DFT results

As measured, unstrained O2Po (Fm-3m) has a volume of 15.33 Å³/atom (diffraction). According to PET-MAD-S 1.6+D3(BJ) (machine-learned potential), cubic O2Po in Fm-3m, cubic (+1% biaxial strain in the (001) plane) has a V/N of 13.6 Å^3/atom.

According to PET-MAD-S 1.6 (machine-learned potential), cubic GaPtTi6 in Pm-3, cubic has a V/N of 16.0 Å^3/atom.

According to HSE06 hybrid DFT, monoclinic Mg4SSe2Te in C2/m, monoclinic has a V/N of 21.1 Å^3/atom.

At the vdW-DF3-opt1 level, orthorhombic GaN6Sc5 in Pmmm, orthorhombic shows a V/N of 11.0 Å^3/atom.

According to DFT (PBEsol), rock-salt InSe (+2.25% biaxial strain in the (001) plane) (remark: doubtful: the k-mesh, or the interpolation on it, may be too coarse) has a V/N of 25.1 Å^3/atom.

At the HSE06 hybrid DFT level, trigonal CSiSn in P-3m1, trigonal shows a V/N of 17.6 Å^3/atom.

At the r²SCAN+rVV10 level, hexagonal Au2Mg3Sc3 in P-62m, hexagonal shows a V/N of 21.3 Å^3/atom.

According to DFT (PBEsol), cubic VW4Zr in F-43m, cubic has a V/N of 17.2 Å^3/atom.